When WMoSSe3 in Pmc21 is calculated with HSE06+D3, the theoretical E_gap is 1.51 eV.
When Ge substituting for Sn (9-fold site) in Sr3Ga2Sn3 in P21/m (1 in 12) is calculated with HSE, the theoretical E_LUMO − E_HOMO is 0.000 eV.
When an Au_i^0 center in CaPd3Au in Imma (30-atom simulation cell) is calculated with HISS, the N(E) within ~0.4 eV of E_F is 0.264 states/eV per atom.
When a V_O^0 center in Ac2MnO2Se2 in P-1 (28-atom simulation cell) is calculated with PBEsol+U, the net spin magnetization integrated over the cell is 0.000 Bohr magnetons and the largest local spin magnetic moment μ_spin is 4.603 Bohr magnetons.
When quaternary Heusler CrFeCoGe in F-43m is calculated with r²SCAN, the net magnetization is 0.75 μ_B/atom. Measurements on it find a saturation moment per atom of 0.75 μB (polycrystal, 5 K, M(H) in a PPMS).
We ran GGA-PBEsol on an In_Cd center (site 1 of 4) in Mg3Cd4S6Se in Cm (sublattice concentration 1/8) and found that its substitution energy E_sub is 0.99 eV.
When V3C2 in Cmcm is calculated with GGA-PBEsol, the bulk modulus B is 295 GPa.
When V2Mo2S4TeSe3 in Pm is calculated with TM, the N(E) within ~0.4 eV of E_F is 0.278 states/eV per atom, the spin polarization ratio near the Fermi energy is -37.02 % and the largest local spin magnetic moment μ_spin is 0.840 Bohr magnetons.